Ca6Se4S (C2) was studied in HSE06 hybrid DFT, where its formation energy from the elements equals -1.98 eV atom⁻¹. Within MS2, Cu1 Mg1 Pb1 Pt1 (F4̄3m, no. 216) (remark: doubtful: it includes the strain energy of another functional's geometry) is found to have a formation energy from the elements of -0.18 eV atom⁻¹. Ca1 Ge1 O2 S1 (P4mm, no. 99) was studied in MACE-MPA-0 (machine-learned potential), where its formation energy from the elements equals -1.91 eV atom⁻¹. MgTaNi2 (Fm-3m) was studied in DFT (PBEsol), where its formation energy from the elements equals -0.16 eV atom⁻¹. Mo2PtAg (Pmm2) was studied in r2SCAN meta-GGA, where its formation energy from the elements equals 0.12 eV atom⁻¹. MnFe3Au2C2 (Pm) was studied in r2SCAN meta-GGA, where its formation energy from the elements equals 0.11 eV atom⁻¹. Within HSE06 hybrid DFT, As1 Cu3 S4 (P4̄3m, no. 215) is found to have a formation energy from the elements of -0.28 eV atom⁻¹. As measured, As1 Cu3 S4 (Pmn21) has a formation enthalpy of -172.2 kJ/mol (powder, 298 K, EMF). Cu1 Ti2 Zn1 (I4/mmm, no. 139) was studied in r2SCAN meta-GGA, where its formation energy from the elements equals -0.12 eV atom⁻¹. Within DFT (PBEsol), Cd1 Mg4 O6 Zn1 (C2/m, no. 12) is found to have a formation energy from the elements of -2.21 eV atom⁻¹. B1 Ca1 Rh2 Zn2 (P4/mmm, no. 123) was studied in OFR2, where its formation energy from the elements equals -0.49 eV atom⁻¹. Within HSE06 hybrid DFT, Ag3 Ti5 (P4̄m2, no. 115) (remark: doubtful: it includes the strain energy of another functional's geometry) is found to have a formation energy from the elements of 0.11 eV atom⁻¹. Within DFT (PBEsol), InGa4Al3P8 (R3m) is found to have a formation energy from the elements of -0.43 eV atom⁻¹. Within optB86b-vdW, Ge1 In1 Sr1 (C2/m, no. 12) (remark: doubtful: it includes the strain energy of another functional's geometry) is found to have a formation energy from the elements of -0.52 eV atom⁻¹. Within SCAN, Ca6HfO8 (Fm-3m) (remark: doubtful: it includes the strain energy of another functional's geometry) is found to have a formation energy from the elements of -3.43 eV atom⁻¹. Pd1 Sc1 Si1 (P6̄m2, no. 187) was studied in vdW-DF, where its formation energy from the elements equals -0.86 eV atom⁻¹. Within SCAN+rVV10, As2 Ni1 Sc1 Sr1 (I4̄m2, no. 119) is found to have a formation energy from the elements of -1.00 eV atom⁻¹. Within SCAN+rVV10, Mn1 Zn4 Zr1 (F4̄3m, no. 216) (remark: doubtful: it includes the strain energy of another functional's geometry) is found to have a formation energy from the elements of -0.21 eV atom⁻¹. Within HSE06 hybrid DFT, MgLaCu (P4/nmm) is found to have a formation energy from the elements of -0.12 eV atom⁻¹. Within HSE06 hybrid DFT, Mg4 O5 Zn1 (I4/m, no. 87) is found to have a formation energy from the elements of -2.57 eV atom⁻¹. Within OFR2, Al1 Pt2 Sr2 (Immm, no. 71) (remark: doubtful: it includes the strain energy of another functional's geometry) is found to have a formation energy from the elements of -0.88 eV atom⁻¹. Within PET-MAD-S 1.6 (machine-learned potential), Cu2 Mo1 Ru3 (P4/mmm, no. 123) is found to have a formation energy from the elements of 0.27 eV atom⁻¹. Within r2SCAN+rVV10, Pt2 S1 Se1 (Fmmm, no. 69) (remark: doubtful: it includes the strain energy of another functional's geometry) is found to have a formation energy from the elements of -0.43 eV atom⁻¹. Within r2SCAN meta-GGA, Al1 N2 Nb4 Ru1 (P6̄m2, no. 187) is found to have a formation energy from the elements of -0.71 eV atom⁻¹. C3 Ge1 Si3 Sn1 (R3m, no. 160) was studied in OFR2, where its formation energy from the elements equals 0.34 eV atom⁻¹.